According to PET-MAD-S 1.6 (machine-learned potential), Sc3AgN in Pm-3m, No. 221 has a bulk modulus of 119 GPa.
Experimentally, YAuGe (P63mc) has a volume of 20.52 Å³/atom (diffraction). At the r²SCAN level, YAuGe (yttrium gold germanide) in P6$_{3}$mc, hexagonal shows a volume of 20.9 Å³/atom.
As measured, In0.5Al0.5P (alloy, F-43m) has an electron mobility of 400 cm²/(V s) (1e+17 carriers per cm³, 300 K, n-type, Se-doped). At the PBEsol on HSE06 bands+SOC level, ordered In$_{0.5}$Al$_{0.5}$P in P3m1, trigonal shows an electron mobility at 300 K (mean over directions) of 158.8 cm²/(V s), an electron mobility at 300 K (in the basal plane) of 158.6 cm²/(V s), an electron mobility at 300 K (along c) of 159.1 cm²/(V s), an electron mobility at 300 K (in the strained plane, on average) of 158.6 cm²/(V s), an electron mobility at 300 K (normal to the strained plane) of 159.1 cm²/(V s) and a hole mobility at 300 K (mean over directions) of 147.1 cm²/(V s).
At the GGA-PBEsol level, CsCl-type ruthenium monoaluminide (under biaxial strain of +2.4% in the (001) plane, other dimensions fixed) shows a resistivity times mean free path, ρλ (in the basal plane) of 5.774 10⁻¹⁶ Ω m², a resistivity times mean free path, ρλ (along c) of 5.526 10⁻¹⁶ Ω m² and a mean in-plane stress, positive in tension of 10.49 GPa.